Q: What does DFT-PBEsol give for a (001)-oriented slab of Ba<sub>3</sub>Sr (around 14 Å thick, {110} surface in the parent cubic setting)?
A: The computed electronic band gap is 0.0 eV.

Q: What does DFT-HSE06 give for a (101)-oriented slab of Ca<sub>4</sub>PtAu (~12 Å slab cut parallel to {111} of the cubic parent structure, with Sr occupying the outermost Ca sites)?
A: The computed electronic band gap is 0.0 eV.

Q: What does DFT-PBEsol give for Ti<sub>5</sub>Ru<sub>4</sub>Al(110) surface (#123) (8.7 Å thick layer)?
A: The computed electronic band gap is 0.0 eV.

Task: estimate the HSE03 result for Hf<sub>5</sub>Zn(110) surface (#123) (4.4 Å thick layer).
Answer: computed electronic band gap 0.0 eV

Q: What does HSE12s give for PtPd<sub>5</sub>Ag<sub>4</sub>(110) surface (#123) (5.9 Å thick layer)?
A: The computed electronic band gap is 0.0 eV.

Q: What does DFT-PBEsol give for the (10-10) surface of SrMgAu2Ga2 (P-3m1) (7.7 Å film)?
A: The computed electronic band gap is 0.0 eV.

Task: estimate the PBEsol+DMFT result for Ta<sub>2</sub>Fe<sub>3</sub>Ga(10-10) surface (#194) (8.3 Å thick layer).
Answer: computed electronic band gap 0.0 eV

Task: estimate the HISS+SOC result for LaAgO(100) surface (#129) (12.0 Å thick layer).
Answer: computed electronic band gap 0.0 eV

Task: estimate the PBE0 result for Rb<sub>2</sub>Li<sub>2</sub>SiO<sub>4</sub> (#2).
Answer: computed electronic band gap 6.5 eV

Q: What does DFT-HSE06 give for Rb2HfCl6 (R-3)?
A: The computed electronic band gap is 5.4 eV.

Q: What does DFT-PBEsol give for NbMoCo<sub>4</sub>(10-10) surface (#164) (4.0 Å thick layer)?
A: The computed electronic band gap is 0.0 eV.

Task: estimate the DFT-HSE06 result for CsMoTeO<sub>6</sub>(11-20) surface (#149) (8.0 Å thick layer) (remark: doubtful: the cells may differ in a second way, such as a distortion that only some of them made, so their differences needn't come from the stated change).
Answer: computed electronic band gap 0.0 eV

Q: What does DFT-PBEsol give for Rb<sub>2</sub>MnHgCl<sub>6</sub>(10-10) surface (#148) (8.4 Å thick layer) (remark: not the ground state)?
A: The computed electronic band gap is 1.1 eV.

Task: estimate the DFT-PBEsol result for CoNi<sub>5</sub>Zn<sub>6</sub>(010) surface (#65) (17.4 Å thick layer).
Answer: computed electronic band gap 0.0 eV

Q: What does HISS give for Mo<sub>3</sub>Ru<sub>5</sub> (#187)?
A: The computed electronic band gap is 0.0 eV.

Task: estimate the r2SCANh result for CuNbO3 (P21/c).
Answer: computed electronic band gap 1.5 eV
As measured, CuNbO3 (C2/m) has a band gap of 2.0 eV.

Q: What does DFT (LDA) give for BaAg<sub>2</sub>GeS<sub>4</sub>(001) surface (#23) (4.0 Å thick layer)?
A: The computed electronic band gap is 2.0 eV.
Measurements on bulk BaAg2GeS4 (tetragonal, I-42m) find a band gap of 2.12 eV.

Q: What does DFT-PBEsol give for Mn3Fe4 (C2/m)?
A: The computed electronic band gap is 0.0 eV.

Q: What does DFT-r2SCAN give for BaCdOS(11-20) surface (#186) (10.4 Å thick layer)?
A: The computed electronic band gap is 2.5 eV.

Task: estimate the optB88-vdW result for Sr<sub>2</sub>PdAuZn<sub>2</sub> (#26).
Answer: computed electronic band gap 0.0 eV

Q: What does DFT-PBEsol give for In<sub>2</sub>Al<sub>2</sub>AsSb<sub>3</sub>(010) surface (#1) (6.6 Å thick layer) (remark: doubtful: the gap is so narrow that the bands may be crossed or inverted)?
A: The computed electronic band gap is 0.1 eV.

Q: What does HSE12 give for the (001) surface of Ni2B (Pnma) (12.5 Å film)?
A: The computed electronic band gap is 0.0 eV.
As measured, bulk Ni2B (I4/mcm) has a band gap of 0 eV (metallic, no gap).

Task: estimate the DFT-HSE06 result for HfAgCu (#123).
Answer: computed electronic band gap 0.0 eV

Q: What does HISS give for the (010) surface of V2CuGa (P21/m) (9.4 Å film)?
A: The computed electronic band gap is 0.0 eV.